Benchmark for Cd(H2PO2)2 (C2/c)

Volume
- calculated, r2SCAN+D4: 11.8 Å³/atom
- calculated, r2SCAN+rVV10: 11.7 Å³/atom
- experiment: 12.05 Å³/atom (293 K, diffraction)